[r²SCAN+rVV10] rock-salt NdTe: cell volume per atom = 31.9 Å^3/atom [lab value: volume 31.26 Å³/atom (diffraction)]
[r²SCAN+rVV10] Mn2CrRb3As3 (Cmme, orthorhombic): cell volume per atom = 26.1 Å^3/atom
[DFT-r2SCAN] SrNi2As2 (P4/nmm): cell volume per atom = 17.2 Å^3/atom
[DFT-r2SCAN] OsBaCs2O6 (Fm-3m, cubic): cell volume per atom = 18.3 Å^3/atom
[HSEsol] spinel Sc2MgS4: cell volume per atom = 21.1 Å^3/atom [lab value: volume 21.43 Å³/atom (diffraction)]
[r²SCAN+D4] SCl4 (P2_1/m, monoclinic): cell volume per atom = 26.9 Å^3/atom
[r²SCAN+rVV10] FeOHF (P-3m1, trigonal): cell volume per atom = 10.4 Å^3/atom
[r²SCAN+U] RuFe3Li2O8 (P4_332, cubic): cell volume per atom = 10.7 Å^3/atom
[DFT-r2SCAN] RbFeZnP2 (Cccm): cell volume per atom = 21.8 Å^3/atom
[DFT-r2SCAN] Cr2F5 (C2/c, monoclinic): cell volume per atom = 11.9 Å^3/atom [lab value: volume 12.87 Å³/atom (diffraction)]
[DFT-r2SCAN] VTiMnMgO6 (P1, triclinic): cell volume per atom = 10.3 Å^3/atom
[DFT-r2SCAN] Tm4SrC2O3 (R-3m, rhombohedral): cell volume per atom = 14.8 Å^3/atom
[DFT-r2SCAN] LaB3O6 (C2, monoclinic): cell volume per atom = 13.2 Å^3/atom [lab value: LaB3O6 (C2/c): volume 10.60 Å³/atom (diffraction)]
[r²SCAN+U] SnFeY2O7 (C2/m, monoclinic): cell volume per atom = 12.1 Å^3/atom
[r²SCAN+rVV10] CdCsSb (I4_1md, tetragonal): cell volume per atom = 37.6 Å^3/atom
[DFT-r2SCAN] Ti12O7 (R-3, rhombohedral): cell volume per atom = 11.6 Å^3/atom